ordered Si<sub>2.5</sub>Ge<sub>0.5</sub>P<sub>4</sub> (Cc) was studied in PBE, where its formation enthalpy equals 0.0 eV/atom. ordered AlP<sub>0.2</sub>As<sub>0.8</sub> (R3m) was studied in r2SCAN+D3(BJ) (remark: doubtful: it includes the strain energy of another functional's geometry), where its formation enthalpy equals -0.6 eV/atom. AgNS3 (R3c) was studied in PBE, where its formation enthalpy equals 0.4 eV/atom. When FePt3 (Pm-3m) is measured, the formation enthalpy is -82.6 kJ/mol (give or take 0.024). L12 FePt3 (Pm-3m) was studied in r²SCAN (remark: not the ground state; doubtful: it includes the strain energy of another functional's geometry), where its formation enthalpy equals -0.3 eV/atom. Ge<sub>2</sub>Pb (P-3m1) was studied in PET-OMAD-S (machine-learned potential), where its formation enthalpy equals 0.2 eV/atom. Within MACE-MPA-0 (machine-learned potential), In5PAs4 (R3m) is found to have a formation enthalpy of -0.2 eV/atom. ordered W<sub>0.25</sub>Mo<sub>0.75</sub>S<sub>2</sub> (Pmm2) was studied in r2SCAN+D3(BJ), where its formation enthalpy equals -1.0 eV/atom. Within LDA, PdSb<sub>2</sub>Sn (R3m) is found to have a formation enthalpy of 0.1 eV/atom. Within PET-OMat-S (machine-learned potential), FeMnNi<sub>6</sub> (Fm-3m) is found to have a formation enthalpy of -0.1 eV/atom. ordered Sn<sub>0.4</sub>Ge<sub>0.3</sub>Si<sub>0.3</sub> (R3m) was studied in PBEsol, where its formation enthalpy equals 0.1 eV/atom. BaZrSb6 (C2/m) was studied in PET-MAD-S 1.6 (machine-learned potential), where its formation enthalpy equals -0.5 eV/atom. Within PET-MAD-S 1.6 (machine-learned potential), ordered GaTe<sub>0.5</sub>S<sub>0.5</sub> (Fmmm) is found to have a formation enthalpy of -0.4 eV/atom. PdPt<sub>3</sub>Si<sub>4</sub> (Amm2) was studied in PBE (remark: doubtful: it includes the strain energy of another functional's geometry), where its formation enthalpy equals -0.5 eV/atom. In experiments on HfSiO4 (I41/amd), the formation enthalpy is -2050 kJ/mol (powder, 298 K, drop solution calorimetry). hafnium silicate (HfSiO<sub>4</sub>) (Fmmm) was studied in r²SCAN, where its formation enthalpy equals -3.2 eV/atom. Cd<sub>2</sub>Co<sub>6</sub>Cu<sub>3</sub>Pr (P6<sub>3</sub>/mmc) was studied in PBE, where its formation enthalpy equals 0.1 eV/atom. Al<sub>6</sub>S<sub>3</sub>Se<sub>2</sub>Te (Cm) was studied in SevenNet-l3i5+D3(BJ) (machine-learned potential), where its formation enthalpy equals -0.7 eV/atom. Measurements on WO2 (P21/c) find a formation enthalpy of -570 kJ/mol, or -1.97 eV/atom (298 K). WO2 (P21/c) was studied in revPBE (remark: doubtful: it includes the strain energy of another functional's geometry), where its formation enthalpy equals -1.4 eV/atom. Fe<sub>6</sub>MnPt (P4/mmm) was studied in LDA (remark: doubtful: it includes the strain energy of another functional's geometry), where its formation enthalpy equals 0.0 eV/atom. Experimentally, HfO2 (monoclinic, P21/c) has a formation enthalpy of -1140 kJ/mol (298 K). Within SevenNet-l3i5+D3(BJ) (machine-learned potential), ferroelectric orthorhombic hafnium oxide is found to have a formation enthalpy of -3.6 eV/atom. In2S2Te (I4/mmm) was studied in PET-MAD-S 1.6 (machine-learned potential), where its formation enthalpy equals -0.2 eV/atom. Within LDA, N<sub>8</sub>Si<sub>5</sub>Zr (I-4) is found to have a formation enthalpy of -1.3 eV/atom. HfO<sub>6</sub>PbSr<sub>2</sub> (I4/m) was studied in WC, where its formation enthalpy equals -2.8 eV/atom. AgAu3S2 (C2/m) was studied in PBE, where its formation enthalpy equals 0.1 eV/atom. Ge<sub>6</sub>Ta<sub>2</sub>W (C222) was studied in RPBE, where its formation enthalpy equals 0.0 eV/atom.